Simulation summary

In the lab, Bi2Se2Te (alloy, R-3m) shows a band gap of 0.25 eV (ARPES at 10-80 K). evGW0@r2SCAN predicts that Bi2Se2Te (Pm, monoclinic) has a calculated band gap of 0.76 eV.

r2SCAN meta-GGA predicts that Ir3RuTe8 (R-3, rhombohedral) has a calculated band gap of 0.00 eV.

optB88-vdW gives C16H4Cl4N4 (P-1, triclinic) (at 0.5 GPa) a calculated band gap of 1.69 eV.

LDA+SOC gives TiIrNi2Ge2 (P4mm) a calculated band gap of 0.00 eV.

r2SCAN meta-GGA gives Au9Bi2In3Sb (R3, rhombohedral) a calculated band gap of 0.00 eV.

DFT (PBEsol) gives Se2Sn2Te3Zn3 (Imm2, orthorhombic) a calculated band gap of 0.00 eV.

HSE06 hybrid DFT predicts that Ni2RuSi4W2 (P3m1, trigonal) has a calculated band gap of 0.00 eV.

PBEsol+SOC gives Ge2HfNi (Pmn2_1, orthorhombic) a calculated band gap of 0.00 eV.

DFT-LDA predicts that Bi2Ge2O7 (Fd-3m, cubic) (+2.4% uniaxial strain along [001]) has a calculated band gap of 2.11 eV.

SCAN gives Ti2TaIr (P42/mmc) a calculated band gap of 0.00 eV.

PBEsol+DMFT predicts that CaMnPd (Imma, orthorhombic) (remark: not the ground state) has a calculated band gap of 0.00 eV.

N12-SX predicts that Cu3Mg2O6Sb (R-3c, rhombohedral) (-0.8% biaxial strain in the (10-10) plane) has a calculated band gap of 2.59 eV.

r2SCAN+rVV10 predicts that TaCoIrAl5 (Pmm2) has a calculated band gap of 0.00 eV.

mBJ gives Cd3Mg2O6Zn (P2/m, monoclinic) a calculated band gap of 2.04 eV.

DFT-LDA gives antiperovskite CuFe3N a calculated band gap of 0.00 eV.

r2SCAN meta-GGA gives Ir3Si (I4/mcm, tetragonal) (-1% biaxial strain in the (110) plane) a calculated band gap of 0.00 eV.

MS2 predicts that ZrHfCu (P4/nmm) has a calculated band gap of 0.00 eV.

HLE16 gives thallium(I) telluride (P-3m1, trigonal) a calculated band gap of 1.26 eV.

SOGGA predicts that Al11Cr4 (P-1, triclinic) (at 12 GPa) has a calculated band gap of 0.00 eV.

Measurements on Ga2O3 (R-3c) find a band gap of 5.1 eV (α, corundum). HSE06 hybrid DFT gives α-gallium oxide (R-3c, rhombohedral) a calculated band gap of 4.55 eV.

BEEF-vdW predicts that CoPt6Rh2Sc3 (C2/m, monoclinic) (-3.6% biaxial strain in the (001) plane) has a calculated band gap of 0.00 eV.

HISS gives C4H12Ge (Pnma, orthorhombic) (on the lattice of C4H12Si) a calculated band gap of 7.59 eV.

When unstrained MoC (phase not stated) is measured, the band gap is 0 eV (a metal, no gap). DFT (PBEsol) predicts that γ-molybdenum monocarbide (+2% uniaxial strain along [1-100], other dimensions held) has a calculated band gap of 0.00 eV.

r2SCAN meta-GGA gives CuSbSr (P6_3/mmc, hexagonal) (remark: doubtful: the gap is so narrow that the bands may be crossed or inverted) a calculated band gap of 0.07 eV.